DFT results

Li17Al17As4Se8S20 (P-42m, tetragonal) | DFT-HSE06 | calculated min. direct gap 3.56 eV | calculated band gap with SOC 3.51 eV
Bi2Sb3As3O12 (P-1) | DFT-HSE06 | calculated min. direct gap 4.26 eV
aluminium thiophosphate (C2/m, monoclinic), non-spin-polarized | r2SCAN+rVV10 | calculated min. direct gap 2.46 eV
barium monoaluminate (R-3m, rhombohedral) | DFT-HSE06 | calculated min. direct gap 5.50 eV [experiment: BaAl2O4 (P63): optical gap = 6.5 eV (roughly, at 10 K, by ultraviolet excitation spectroscopy, on a powder)]
copper(II) metavanadate (C2/c, monoclinic) | r2SCAN+U | calculated min. direct gap 1.47 eV
Cs8Zr4Ti12O35Te (P1, triclinic) | DFT-HSE06 | calculated min. direct gap 3.25 eV
silicon dioxide (Cmc2_1, orthorhombic) | DFT-HSE06 | calculated min. direct gap 7.64 eV [experiment: SiO2 (P42/mnm): optical gap = 8.75 eV (single crystal, 290 K, optical absorption threshold)]
TiWN4H2 (Pm, monoclinic) | DFT-HSE06 | calculated min. direct gap 2.19 eV